First-principles data

DFT-r2SCAN predicts that L10 NiPt (space group P4/mmm) has a D(E) averaged from about 0.2 eV below to about 0.2 eV above E<sub>F</sub> of 0.997 states/eV per atom, a mean Fermi speed of 4.272 10⁵ m/s, a spin polarization P close to the Fermi level of -61.83 % and a maximum local spin moment of 0.971 Bohr magnetons. Experiment gives Ni0.5Pt0.5 (alloy, Fm-3m) an ordered moment of 0.28 μB (for Ni, magnetic diffuse neutron scattering).
DFT (LDA) predicts that ordered Hf<sub>0.5</sub>Ti<sub>0.5</sub>TaSi<sub>2</sub> (space group Pmm2) has a D(E) averaged from about 0.2 eV below to about 0.2 eV above E<sub>F</sub> of 0.434 states/eV per atom.
PW91 gives PbSn intermetallic (space group R-3m) (+3% (10-10) biaxial strain, out-of-plane dimension fixed) a D(E) averaged from about 0.2 eV below to about 0.2 eV above E<sub>F</sub> of 0.575 states/eV per atom and a mean Fermi speed of 11.91 10⁵ m/s.
rSCAN gives CoNiGeSi (space group Pm) (uniaxial [001] strain of +2%) a D(E) averaged from about 0.2 eV below to about 0.2 eV above E<sub>F</sub> of 0.341 states/eV per atom.
DFT-PBE gives Ba<sub>2</sub>TiTaO<sub>6</sub> (barium titanium tantalum oxide) (space group P4/mmm) (remark: doubtful) a D(E) averaged from about 0.2 eV below to about 0.2 eV above E<sub>F</sub> of 0.233 states/eV per atom.
r²SCAN+rVV10 predicts that CoZnTe<sub>2</sub> (cobalt zinc telluride) (space group R3m) has a D(E) averaged from about 0.2 eV below to about 0.2 eV above E<sub>F</sub> of 0.463 states/eV per atom, a mean Fermi speed of 3.269 10⁵ m/s, a spin polarization P close to the Fermi level of -30.46 % and a maximum local spin moment of 2.002 Bohr magnetons.
DFT (LDA) gives CaF2-type CoSi<sub>2</sub> (+1.6% (110) biaxial strain, out-of-plane dimension fixed) a D(E) averaged from about 0.2 eV below to about 0.2 eV above E<sub>F</sub> of 0.347 states/eV per atom, a mean Fermi speed of 7.404 10⁵ m/s, an elastic strain energy of 8.669 meV atom⁻¹ and an avg. in-plane stress (+ = tension) of 6.814 GPa.
DFT-PBE predicts that ScGaTe<sub>2</sub>H<sub>2</sub> (space group Pmm2) has a D(E) averaged from about 0.2 eV below to about 0.2 eV above E<sub>F</sub> of 0.208 states/eV per atom.
WC gives TiNi2Sb (space group P63/mmc) a D(E) averaged from about 0.2 eV below to about 0.2 eV above E<sub>F</sub> of 0.732 states/eV per atom.
DFT (LDA) predicts that NbAsBr (space group P3m1) has a D(E) averaged from about 0.2 eV below to about 0.2 eV above E<sub>F</sub> of 0.717 states/eV per atom and a mean Fermi speed of 3.619 10⁵ m/s.
DFT-PBE predicts that AuCuHg2Si2 (space group F222) (at 10 GPa) has a D(E) averaged from about 0.2 eV below to about 0.2 eV above E<sub>F</sub> of 0.340 states/eV per atom.
DFT-PBE predicts that FeCo<sub>3</sub>PtNi<sub>3</sub> intermetallic (space group Pmm2) (uniaxial [010] strain of +2.4%) has a D(E) averaged from about 0.2 eV below to about 0.2 eV above E<sub>F</sub> of 1.018 states/eV per atom, a spin polarization P close to the Fermi level of -67.26 % and a maximum local spin moment of 2.561 Bohr magnetons.
DFT-PBE gives CsCl-type TaMo a D(E) averaged from about 0.2 eV below to about 0.2 eV above E<sub>F</sub> of 0.636 states/eV per atom, a mean Fermi speed of 7.455 10⁵ m/s, an intraband plasma frequency ω<sub>p</sub> (isotropic average) of 7.858 eV and a (ρλ)_avg over directions of 6.947 10⁻¹⁶ Ω m².
WC predicts that CuNiF<sub>4</sub> (copper nickel fluoride) (space group Cmmm) has a D(E) averaged from about 0.2 eV below to about 0.2 eV above E<sub>F</sub> of 0.795 states/eV per atom, a spin polarization P close to the Fermi level of -6.36 % and a maximum local spin moment of 1.620 Bohr magnetons.
DFT-PBEsol predicts that EuGaO<sub>3</sub> (europium gallium oxide) (space group C2/m) (+1.6% strain along [100], no Poisson relaxation) has a D(E) averaged from about 0.2 eV below to about 0.2 eV above E<sub>F</sub> of 0.885 states/eV per atom, a spin polarization P close to the Fermi level of 100 %, a maximum local spin moment of 5.984 Bohr magnetons, an elastic strain energy of 2.142 meV atom⁻¹ and a σ<sub>uniaxial</sub> (tensile > 0) of 3.038 GPa.
SCAN predicts that TiCoSi (space group P-62m) (-4.5% biaxial strain in the (0001) plane, other dimensions held) has a D(E) averaged from about 0.2 eV below to about 0.2 eV above E<sub>F</sub> of 0.501 states/eV per atom.
PBE+D2 gives Zr2SeTe3 (space group P3m1) a D(E) averaged from about 0.2 eV below to about 0.2 eV above E<sub>F</sub> of 0.301 states/eV per atom.
DFT (LDA) gives SbB<sub>3</sub>N<sub>4</sub> (space group Pmm2) (in the unit cell of AlB<sub>3</sub>N<sub>4</sub>) a D(E) averaged from about 0.2 eV below to about 0.2 eV above E<sub>F</sub> of 0.302 states/eV per atom.
SCAN gives La2Au2MgSn (space group P3m1) a D(E) averaged from about 0.2 eV below to about 0.2 eV above E<sub>F</sub> of 0.744 states/eV per atom.
DFT-PBE gives NaCl-type HoBi (remark: not the ground state) a D(E) averaged from about 0.2 eV below to about 0.2 eV above E<sub>F</sub> of 8.893 states/eV per atom, a mean Fermi speed of 0.339 10⁵ m/s, a spin polarization P close to the Fermi level of -96.18 % and a maximum local spin moment of 3.624 Bohr magnetons. Experiment gives it an ordered moment of 10.3 μB (tetragonally distorted rock-salt, antiferromagnetic, single crystal, for Ho, single-crystal neutron diffraction refinement).
DFT-PBE gives MoRu (space group P-3m1) a D(E) averaged from about 0.2 eV below to about 0.2 eV above E<sub>F</sub> of 0.925 states/eV per atom and a mean Fermi speed of 4.331 10⁵ m/s.
r²SCAN+rVV10 gives NbHfSTe3 (space group P3m1, trigonal) a D(E) averaged from about 0.2 eV below to about 0.2 eV above E<sub>F</sub> of 0.507 states/eV per atom.
optB86b-vdW gives VNbO<sub>4</sub> (vanadium niobium oxide) (space group P-4m2) a D(E) averaged from about 0.2 eV below to about 0.2 eV above E<sub>F</sub> of 0.305 states/eV per atom, a spin polarization P close to the Fermi level of 81.22 % and a maximum local spin moment of 1.691 Bohr magnetons.
DFT (LDA) gives CoCuAl<sub>6</sub> intermetallic (space group P-6m2) a D(E) averaged from about 0.2 eV below to about 0.2 eV above E<sub>F</sub> of 0.384 states/eV per atom.
DFT-r2SCAN gives CsCl-type HfOs (biaxially strained by -2% in the (111) plane) a D(E) averaged from about 0.2 eV below to about 0.2 eV above E<sub>F</sub> of 0.132 states/eV per atom.
PW91 gives BaTiPCl (space group R3m) (remark: doubtful) a D(E) averaged from about 0.2 eV below to about 0.2 eV above E<sub>F</sub> of 0.575 states/eV per atom.
DFT-PBE gives TaNbTe<sub>5</sub> (tantalum niobium telluride) (space group Pm) (6 GPa) (remark: doubtful) a D(E) averaged from about 0.2 eV below to about 0.2 eV above E<sub>F</sub> of 0.655 states/eV per atom.
DFT-PBEsol predicts that Li2PbSi (space group P63/mmc) (at 2 GPa) (remark: doubtful) has a D(E) averaged from about 0.2 eV below to about 0.2 eV above E<sub>F</sub> of 0.353 states/eV per atom.
GFN1-xTB (tight binding) gives Si<sub>2</sub>GeC (space group P-4m2) (uniaxial [110] strain of -1.6%) a D(E) averaged from about 0.2 eV below to about 0.2 eV above E<sub>F</sub> of 0.115 states/eV per atom, an elastic strain energy of 1.673 meV atom⁻¹ and a σ<sub>uniaxial</sub> (tensile > 0) of -1.951 GPa.
LDA (VWN) gives LiFeP (lithium iron phosphide) (space group P4/nmm) (uniaxial [110] strain of +4.5%) a D(E) averaged from about 0.2 eV below to about 0.2 eV above E<sub>F</sub> of 0.498 states/eV per atom.
DFT-PBE gives ZnZr<sub>2</sub>NiIn intermetallic (space group Cmmm) a D(E) averaged from about 0.2 eV below to about 0.2 eV above E<sub>F</sub> of 0.601 states/eV per atom.
DFT-r2SCAN gives hexagonal NiS a D(E) averaged from about 0.2 eV below to about 0.2 eV above E<sub>F</sub> of 0.631 states/eV per atom and a mean Fermi speed of 3.467 10⁵ m/s.